Compound; Space group; System; Functional; Remark; Result; observed
Cr8Ir; No. 139; ε_[001] = -1.5%, uniaxial; AM05; -; DOS within ~0.2 eV of EF 1.048 states/eV per atom; -
Fe4Ni3Pt2; No. 44; -; EAM (force field); without LO-TO splitting; highest-frequency Γ mode without LO–TO splitting 278 cm-1; -
Ti5Mg4; I4/mmm; -; r2SCAN; -; computed band gap Eg 0.0 eV; -
C10H6Cl2N2S2; No. 2; under an applied pressure of 2 GPa; GW (G0W0@r²SCAN); -; computed band gap Eg 4.0 eV; -
CuZn2P2O8; P-1; -3.6% biaxial strain in the (100) plane; HSE06; -; "max. atomic spin moment ms 0.760 μ_B; strain energy per atom 15.83 meV/atom; mean biaxial stress (tension positive) -6.231 GPa"; -
Nb2CoNiSi2; R-3m; -; r²SCAN+rVV10; -; mean atomic volume 15 A^3/atom; -
CaInSeS; No. 160; -; MS2; -; "DOS within ~0.2 eV of EF 0.729 states/eV per atom; average Fermi velocity 2.266 10⁵ m/s"; -
PuAl2; No. 65; -; MS1; -; max. atomic spin moment ms 4.852 μ_B; -
ordered HfSe0.75Te1.25; -; isolated sheet, biaxial in-plane strain ε = +1.5%; r2SCAN; -; "strain energy per atom 4.276 meV/atom; mean in-plane 2D stress (positive = tensile) 1.071 N/m"; -
Ni3N; P6322; +1% uniaxial strain along [1-100]; PET-OMat-S (machine-learned potential); -; mean atomic volume 10 A^3/atom; -
Ca5Bi2O2; No. 123; +3.6% biaxial strain parallel to (001), zero out-of-plane strain; HSE06; -; "average nearest-neighbor distance 2.621 angstrom; min. Ca–1NN distance 2.258 angstrom; longest Ca–neighbour distance in the first coordination sphere 2.509 angstrom"; -
ZnO; No. 160; -3% biaxial strain parallel to (10-10), zero out-of-plane strain; PBEsol; -; "reciprocal of the direction-averaged inverse hole effective mass 0.423 m_e; strain energy per atom 23.30 meV/atom; mean biaxial stress (tension positive) -10.74 GPa"; unstrained ZnO (wurtzite, P63mc): hole mass 0.59 m_e
MgCuAgZn6; No. 8; -; r²SCAN+D3(BJ); -; DOS within ~0.2 eV of EF 0.242 states/eV per atom; -
Ba2CaMgCd2Sb2As2; No. 8; -; LDA; -; computed lowest direct bandgap 0.583 eV; -
Sr3NiN2O; No. 123; (001) in-plane biaxial strain of +0.75%; CHGNet 0.3.0 (machine-learned potential); -; mean atomic volume 18 A^3/atom; -
BaRh2Ge2; I4/mmm; -; PBEsol; -; mean atomic volume 20 A^3/atom; -
Ba2CaB6O12; R-3; -; mBEEF; -; mean atomic volume 13 A^3/atom; volume 12.48 Å³/atom (diffraction)
Se2Te; No. 5; -; BLYP+D3; -; "reciprocal of the direction-averaged inverse hole effective mass 0.218 m_e; isotropic shear modulus μ (Hill approximation) 12.17 GPa; Young's modulus (Voigt–Reuss–Hill average) 29.34 GPa; polycrystalline Poisson's ratio ν (Hill average) 0.205"; -
Hf2TaSnS8; P3m1; -; HSE06; -; computed band gap Eg 0.0 eV; -
In5N3As2; R3m; -; PBEsol; -; formation energy per atom 0.1 eV/atom; -
ordered CdMnS0.5Se1.5; No. 1; ε_[001] = -1.2%, uniaxial; PET-OMat-S+D3(BJ) (machine-learned potential); -; mean atomic volume 26 A^3/atom; -
SnMoSSe3; Pm; -; r²SCAN+rVV10; -; mean atomic volume 23 A^3/atom; -
InGa3BAs5; No. 160; under an applied pressure of 8 GPa; HSE03; -; computed band gap Eg 0.0 eV; -
YSc3O6; No. 148; -; HSE12s; -; electron effective mass 1.22 m_e; -